Formula	Symmetry	Case	observed	Functional	Remark	Result
Hg4SSe2Te	P3m1	on the lattice of Cd4SSe2Te	-	PBE0	doubtful: the k-mesh, or the interpolation on it, may be too coarse	calculated band gap 0.69 eV
ZnMoS	Pnma	on the lattice of ZnBiS	-	HSEsol	-	calculated lowest direct bandgap 0.563 eV
Cs₂I₆Zr	Fm3̄m, No. 225	+1.6% isotropic strain within the (001) plane	-	PBEsol	-	average ε∞ 4.694; directionally averaged long-wavelength refractive index 2.167
ordered Mg₀.₅Zn₀.₅O	Cm, No. 8	-	Mg0.5Zn0.5O (alloy, P63mc): band gap 4.5 eV (film)	HSE06@PBE	-	calculated lowest direct bandgap 3.592 eV
Ag₃Cl₄Li	C2/m, No. 12	+3% isotropic strain within the (001) plane	-	PBE	-	unit-cell parameter a 13.35 Å; unit cell dimension b 3.988 Å; lattice constant c 6.579 Å; volumetric mass density 4.566 g/cm^3; average nearest-neighbor distance 2.677 Å; minimum distance from Li to its nearest neighbors 2.628 Å
F₂STa	P4/mmm, No. 123	-	-	PET-MAD-S 1.6 (machine-learned potential)	-	stiffness matrix element C44 27.30 GPa; Poisson's ratio from the Hill-averaged bulk and shear moduli 0.328; polycrystalline longitudinal sound velocity 5.597 km/s; polycrystalline transverse sound velocity 2.829 km/s; θD^el 351.9 K
GaAlN2	P3m1	+1.5% uniaxial strain along [0001]	-	GLLB-SC	-	hole effective mass mh* harmonically averaged over directions 0.732 m_0
O₆SnSr₂Ti	Fm3̄m, No. 225	pressure: 1.5 GPa	-	PBE	-	cell volume per atom 12.9 Å³/atom
InSbSeTe2	-	sheet	-	WC	doubtful	IP 5.39 eV
K₃Nb₂O₉Ta	P4/mmm, No. 123	+3.38% shear deformation between [001] and [110]	-	HSE06@PBE	doubtful: the step to a band edge, which was taken from another method's bands, may not hold here	calculated band gap 3.41 eV
Janus SSeSn	-	pressure: 1 GPa	SSeSn (alloy, P-3m1): band gap 1.59 eV (nanostructure, diffuse reflectance)	GW (G₀W₀@PBE)	-	calculated band gap 1.25 eV
Al₃AsP₂	Pmm2, No. 25	-	-	PBEsol	doubtful: it includes the strain energy of another functional's geometry	enthalpy of formation -0.52 eV/atom
PdTe₂	Pbca, No. 61	-	PdTe2 (P-3m1): formation enthalpy -75.75 kJ/mol (298.15 K, solution calorimetry)	vdW-DF-cx	doubtful: it includes the strain energy of another functional's geometry	enthalpy of formation -0.26 eV/atom
antifluorite Na₂Se	-	+2% isotropic strain within the (110) plane	-	PBEsol	-	CBM effective mass 0.22 m_0
Rb2ScAgCl6	P4/mmm	+3% uniaxial strain along [110], other dimensions held	-	SevenNet-l3i5 (machine-learned potential)	-	E_strain 2.205 meV/atom; axial stress under uniaxial loading (tensile positive) 0.749 GPa
ordered CdTe₀.₅Se₀.₅	P4̄m2, No. 115	-4.5% isotropic strain within the (001) plane	-	HSE06	-	calculated lowest direct bandgap 1.153 eV
SSi₂Sn	Cm, No. 8	pressure: 1.5 GPa	-	rSCAN	-	density of electronic states g(E) within roughly 0.4 eV on either side of the Fermi level 0.266 states/eV per atom
TiNb2TaO8	Pm	+1.6% biaxial strain in the (010) plane	-	r2SCAN	-	calculated band gap 0.00 eV
HfSe₄Sn	P3̄m1, No. 164	pressure: 3 GPa	-	PBE+D3(BJ)	-	unit-cell parameter a 3.719 Å; lattice constant c 11.64 Å; volumetric mass density 7.302 g/cm^3; average nearest-neighbor distance 2.673 Å; minimum distance from Hf to its nearest neighbors 2.662 Å; maximum distance from Hf to its first-shell neighbors 2.662 Å
ordered W₀.₅Mo₀.₅	Cmmm, No. 65	-	-	PBEsol	-	cell volume per atom 15.5 Å³/atom
CGe₄Si₃	Cm, No. 8	-	-	r2SCAN	-	unit-cell parameter a 13.82 Å; unit cell dimension b 3.757 Å; lattice constant c 6.462 Å; volumetric mass density 4.300 g/cm^3; average nearest-neighbor distance 2.181 Å; conventional unit-cell parameter β 117.1 degrees
Mg₂O₇Sb₂	C2/m, No. 12	-	-	PBEsol	-	enthalpy of formation -1.89 eV/atom
Ag₃Pt	P2/m, No. 10	-	-	PBE	-	volumetric mass density 12.51 g/cm^3; average nearest-neighbor distance 2.808 Å; unit-cell parameter a 2.814 Å; unit cell dimension b 4.786 Å; lattice constant c 5.127 Å; conventional unit-cell parameter β 94.39 degrees
Ga₂InO₆Sc	R3, No. 146	+2% isotropic strain within the (0001) plane	-	PBE	-	CBM effective mass 0.27 m_0
BGaP₂	P4̄m2, No. 115	-	-	HSE06@PBE	-	calculated band gap 1.06 eV
Ag₄Pt	Im3̄m, No. 229	in the PtHg₄ lattice	-	PBE	-	density of electronic states g(E) within roughly 0.2 eV on either side of the Fermi level 0.291 states/eV per atom
hcp Tl	-	pressure: 4.5 GPa	Tl (P63/mmc) at ambient pressure: volume 28.04 Å³/atom (5 K, diffraction)	PBE+D3(BJ)	-	cell volume per atom 26.6 Å³/atom
Al₃C₃Sc	P6̄m2, No. 187	-	-	PET-OMat-S (machine-learned potential)	-	lowest q = 0 optical phonon frequency ν_opt (minus sign if imaginary) 51.35 cm^-1
double perovskite Ba₂CaO₆Te	-	pressure: 3 GPa	-	PBE	doubtful	hole effective mass mh* harmonically averaged over directions 1.551 m_0
Mo₃ReS₈	Pmm2, No. 25	-	-	GFN1-xTB (tight binding)	doubtful: it relaxed to a cell whose proportions differ from the given one's by over 8%	density of electronic states g(E) within roughly 0.4 eV on either side of the Fermi level 0.229 states/eV per atom
HfO₈Ti₂Zr	C222, No. 21	-	-	PBE	-	unit-cell parameter a 5.537 Å; unit cell dimension b 10.22 Å; lattice constant c 5.537 Å; volumetric mass density 5.231 g/cm^3; average nearest-neighbor distance 1.997 Å
H₂O₄YYb	Pm, No. 6	-	-	MACE-MPA-0 (machine-learned potential)	without LO-TO splitting	maximum zone-center phonon frequency (no LO-TO splitting) 3637 cm^-1